Within DFT (PBEsol), CrBa$_2$SbO$_6$ [Fm$\bar{3}$m] (+1.5% biaxial strain in (111), no Poisson relaxation) is found to have a net magnetic moment μ of 0.3 μB/atom.
Within DFT (PBEsol), SnGe2Si3N8 [R-3m] is found to have an incompressibility of 246 GPa.
Within DFT-LDA, Ti$_2$CSb [R$\bar{3}$m] is found to have a V/N of 15 Å³/atom.
As measured, AgIn5Te8 (alloy, I-42m) has a band gap of 0.99 eV (UV-vis absorption). Within HSE06 hybrid DFT, AgIn5Te8 [P-42m] is found to have a computed E$_g$ (direct) of 1.115 eV.